DFT results

Task: estimate the DFT (LDA) result for Li2MgSnSe2Te2 in No. 5.
Answer: enthalpy of formation -0.78 eV/atom

Task: estimate the HISS result for Mg2Y2Cu2As3P in No. 8.
Answer: computed band gap 1.06 eV

Q: What does DFT-HSE06 give for GeSiO4 in No. 82 (on the lattice of SnSiO4)?
A: The computed E_g^dir is 6.213 eV.

Q: What does SevenNet-0 (machine-learned potential) give for BaNi2Pb2O7 in No. 139 (remark: not the ground state; without LO-TO splitting)?
A: The highest Γ-point phonon frequency is 548 1/cm.

Task: estimate the DFT-r2SCAN result for In2GaAl2P5 in No. 160 (at 1 GPa).
Answer: min. optical phonon freq. at Γ (imag. as negative) 45.95 1/cm

Q: What does DFT-r2SCAN give for TaNbGe3As in No. 8?
A: The computed band gap is 0.00 eV.

Task: estimate the SevenNet-l3i5 (machine-learned potential) result for Nb2MoCo in No. 123.
Answer: C44 24.26 GPa, Poisson's ratio from the Hill-averaged bulk and shear moduli 0.444, polycrystalline longitudinal elastic wave velocity v_l 5.185 km s⁻¹, shear sound speed (polycrystalline) 1.650 km s⁻¹ and Debye temperature from elastic constants 221.7 K

Q: What does DFT-HSE06 give for BaNiZnCl6 in No. 149 (remark: without LO-TO splitting)?
A: The highest Γ-point phonon frequency is 268 1/cm.

Task: estimate the DFT-HSE06 result for Sc2In2S in No. 166 (-1% uniaxial strain along [11-20]).
Answer: computed band gap 0.00 eV

Q: What does SCAN+rVV10 give for ZrNbAl3Ga in No. 160?
A: The atomic volume is 16.2 A^3/atom.

Task: estimate the MACE-MPA-0 (machine-learned potential) result for elpasolite Cs2KCuF6.
Answer: min. optical phonon freq. at Γ (imag. as negative) 56.32 1/cm

When unstrained Se (P3221) is measured, the highest zone-centre phonon is 237 cm⁻¹ (Raman-active A1 mode).
Q: What does rVV10 give for trigonal Se in No. 152 (-0.75% uniaxial strain along [1-100]) (remark: doubtful: it relaxed to a cell whose proportions differ from the given one's by over 8%; without LO-TO splitting)?
A: The highest Γ-point phonon frequency is 193 1/cm.

Task: estimate the DFT-r2SCAN result for W3Cr in No. 225.
Answer: min. optical phonon freq. at Γ (imag. as negative) 175.9 1/cm

Task: estimate the SCAN result for SrMg2P2 in I4/mmm.
Answer: enthalpy of formation -1.01 eV/atom

In experiments on unstrained ZnS (2H, P63mc), the band gap is 3.91 eV (2 K, gap at Gamma).
Task: estimate the DFT-r2SCAN result for wurtzite ZnS in P63mc (+1.5% uniaxial strain along [1-100]).
Answer: computed band gap 2.73 eV

Q: What does DFT-r2SCAN give for Y2CuSn in No. 123 (on the lattice of Y2AgSn)?
A: The min. optical phonon freq. at Γ (imag. as negative) is 13.14 1/cm.